DFT results

According to r²SCAN, Ca3O12Sn4Sr (space group Pm, No. 6) has a Bader volume averaged over Sr sites of 15.3 Å³, a Bader volume averaged over Ca sites of 11.7 Å³, a Bader volume averaged over Sn sites of 9.7 Å³ and a Bader volume averaged over O sites of 13.6 Å³.
According to r²SCAN, B12Tb (space group Fm-3m, No. 225) has a modulus of elasticity in shear of 213 GPa, an E-modulus of 486 GPa, a Poisson's ratio of 0.14, a calculated density of 4.55 g/cm^3, an inverse volume compressibility of 225 GPa and a universal anisotropic index of 0.20. Measurements on it find a density of 4.538 g/cm³ (UB12 type).
At the r2SCAN+rVV10 shifted to the HSE06 gap level, Li2SiSrTe4 (space group I-42m, No. 121) shows a long-wavelength limit of the optical refractive index n_∞ of 2.55, an ion-clamped dielectric constant of 6.48, a RI at 589 nm of 2.78, a birefringence in the long-wavelength limit of 0.072, a Δn at 589 nm of 0.096 and a lowest photon energy with direct absorption coefficient α_dir ≥ 1 μm⁻¹ of 2.62 eV.
According to r²SCAN, CrCu13Ge3S16 (space group P-43n, No. 218) has a volume of 17.6 Å^3/atom. As measured, it has a volume of 17.80 Å³/atom (293 K, diffraction).
At the r²SCAN level, Ba4N8PuTh3 (space group R-3m, No. 166) shows a magnetization of 0.15 T.
At the HSE06 level, C14H18N2OS (space group P-1, No. 2) shows a calculated energy gap of 4.24 eV.
According to r²SCAN, MoNi4Pd (space group F-43m, No. 216) has a reflectivity at 450 nm of 63 %, a reflectivity at 550 nm of 67 %, a reflectivity at 633 nm of 73 % and a reflectivity at 650 nm of 72 %.
At the r²SCAN level, Ir2La3Sn7 (space group Cmmm, No. 65) shows an imaginary part of the interband dielectric function at 3 eV of 15 and an imaginary part of the interband dielectric function at 5 eV of 9.7.
At the r²SCAN level, Rh8SnSb2 (space group Immm) shows an ω_p of 2.72 eV, a v_F,rms of 3.02 ×10⁵ m/s, a ρ_0λ product of 22.6 ×10⁻¹⁶ Ω m², a plasma frequency along the direction where it is lowest of 2.45 eV, a plasma frequency along the direction where it is highest of 2.95 eV and a resistivity × MFP along the best axis of 20.3 ×10⁻¹⁶ Ω m².
According to r²SCAN, Hf3Al7 (space group C2/m) has a volume of 17.2 Å^3/atom.
According to r2SCAN+U, CrCsK2O4 (space group I-42m, No. 121) has a n(Cs 5p) per atom summed over filled states of 5.9, a band center ε_5p − E_VBM of occupied Cs states of -9.42 eV, a n(K 3p) per atom summed over filled states of 5.9, a band center ε_3p − E_VBM of occupied K states of -14.20 eV, a n(Cr 3d) per atom summed over filled states of 3.9 and a band center ε_3d − E_VBM of occupied Cr states of -4.92 eV.
According to r2SCAN+rVV10, hexagonal LaCl3 (space group P63/m) has an electron eff. mass (ab plane) of 38 m_e and a conduction-band effective mass along c of 37 m_e.